Calculated properties

monoclinic scandium(III) sulfide in No. 12, -2.25% strain applied along the [010] axis; DFT (PBEsol) (remark: doubtful); static dielectric constant ε_0: 20.6
monoclinic barium sulfite in No. 11; HSE06 hybrid DFT; computed direct gap E_g,dir: 5.926 eV
Ta2AuAl in P4/mmm; r2SCAN meta-GGA (remark: doubtful); electrical resistivity at 300 K: 19.6 uOhm cm
Cu2ZnSnS4 in I-42m, +1.5% uniaxial strain along [100]; HSE06 hybrid DFT; computed direct gap E_g,dir: 1.119 eV
cubic LaSc₃S₄ in No. 221, biaxially strained by -0.75% in the (001) plane; MACE-MPA-0 (machine-learned potential); average volume per atom: 20.0 Å³/atom
MoCu in Amm2; r2SCAN-L; N(E) within ~0.2 eV of E_F: 0.623 states/eV per atom
SrZrO3 in Pnma, +2% biaxial strain in the (001) plane; HISS; computed direct gap E_g,dir: 6.011 eV
xenotime yttrium phosphate in No. 141; HSE03; computed E_gap: 7.54 eV [experiment: optical gap = 8.55 eV (powder, 7 K, exciton peak in VUV luminescence excitation spectrum)]
NbAg2 in P6/mmm, at 12 GPa; PBEsol+DMFT; largest long-lived d-shell local moment in the paramagnetic state: 0.119 Bohr magnetons; largest equal-time local magnetic moment of any d shell: 1.782 Bohr magnetons; QP mass enhancement: 1.131
CaZn4O5 in C2/m; DFT (PBEsol); static dielectric constant ε_0: 46.1
tetragonal Ag₂CuSbS₄ in No. 121; r2SCAN+SOC; E_form: -0.22 eV per atom
monoclinic LaYMo₂N₆ in No. 6, -2.4% strain applied along the [001] axis; DFT (PBEsol); softest optical mode frequency at q = 0 (negative if unstable): 44.42 cm⁻¹
triclinic YScHf₂Ag₂ in No. 2; PET-MAD-S 1.6 (machine-learned potential); shear modulus (VRH average): 28.59 GPa; VRH-averaged elastic modulus E: 76.22 GPa; ω_max(Γ) of the simulation cell: 206.6 cm⁻¹; formation energy referenced to the Cmcm phases of ScHfAg and YHfAg: 11.55 meV per atom; Poisson's ratio ν_H in the Hill approximation: 0.333; v_L (polycrystal): 3.585 km s⁻¹
tetragonal CuHg₂AlS₄ in No. 82; DFT (PBEsol); elastic stiffness constant C33: 88.23 GPa; elastic stiffness constant C44: 33.22 GPa; Poisson's ratio ν_H in the Hill approximation: 0.353; v_L (polycrystal): 4.174 km s⁻¹; S-wave velocity of the polycrystalline material: 1.988 km s⁻¹; elastic Debye temperature θ_D: 239.7 K
Ag3PO4 in P-3m1, +1% uniaxial strain along [11-20]; DD-PBE0; computed direct gap E_g,dir: 3.070 eV
orthorhombic SrCaMgAs₂ in No. 36; r2SCAN+D3(BJ)-ATM; mean electronic dielectric constant ε_∞: 7.687; direction-averaged n(0): 2.772
zinc-blende GaN in F-43m, at 12 GPa; DFT (PBEsol); Tr(κ_L)/3 at 300 K: 269.3 W m-1 K-1; average lattice thermal conductivity of the isotopically pure crystal at 300 K: 352.4 W m-1 K-1 [experiment: GaN (wurtzite, P63mc) at ambient pressure: thermal conductivity = 2.2 W/(cm K) (300 K)]
tetragonal TaPt in No. 129, biaxially strained by -1.5% in the (100) plane; optB88-vdW; average volume per atom: 16.8 Å³/atom
cubic Ba₂IrNiO₆ in No. 225; DFT (PBEsol) (remark: doubtful); net magnetization: 0.49 μ_B/atom
orthorhombic Ba₄ZnCd in No. 65; r2SCAN+SOC; E_form: -0.20 eV per atom
FrLaO2 in P63/mmc; r2SCAN meta-GGA; E_form: -2.74 eV per atom
tetragonal NaLiRaSnSe₄ in No. 82, +1.2% strain applied along the [001] axis; HSE06 hybrid DFT; computed direct gap E_g,dir: 2.985 eV
hexagonal Zr₃Ti₃Ge₂As in No. 189, biaxially strained by +1% in the (0001) plane; HISS; average volume per atom: 17.8 Å³/atom
trigonal Mg₂ZnO₃ in No. 164, at the lattice parameters of Mg₂CdO₃; HSE06+BSE; refractive index at 589 nm including excitonic effects: 1.988
tetragonal Cs₂ZnSiTe₄ in No. 121; DFT-LDA; computed E_gap: 0.98 eV
tetragonal Li₂AlInSe₄ in No. 82; r2SCAN+D4; E_form: -1.15 eV per atom
monoclinic La₂Ag₃Cu in No. 8; DFT (PBEsol) (remark: without LO-TO splitting); highest optical phonon frequency at Γ: 163 cm⁻¹
tetragonal Li₄OCl₂ in No. 139; RPA@r2SCAN; E_form: -2.06 eV per atom
tetragonal V₃S₂ in No. 139; DFT-LDA; average volume per atom: 13.5 Å³/atom
monoclinic Fr₂Cs₃RbH₆ in No. 8; r2SCAN+D3(BJ)-ATM+SOC; average volume per atom: 31.3 Å³/atom
orthorhombic TaVGe in No. 69; r2SCAN meta-GGA; electron-phonon coupling constant λ: 0.925; electronic mean free path ℓ at 300 K: 1.778 nm
NaAlH4 in Cmcm; DFT (PBEsol); shear modulus (VRH average): 7.13 GPa; VRH-averaged elastic modulus E: 18.45 GPa; Poisson's ratio ν_H in the Hill approximation: 0.293; v_L (polycrystal): 4.567 km s⁻¹; S-wave velocity of the polycrystalline material: 2.470 km s⁻¹